LaPdSb3 (space group Pbcm) by r²SCAN+rVV10 -> bulk elastic modulus 75 GPa
orthorhombic indium tantalate (space group Cmmm, No. 65) by DFT-r2SCAN -> bulk elastic modulus 199 GPa; vs observed: InTaO4 (P2/c): bulk modulus 179 GPa (powder, X-ray diffraction under pressure)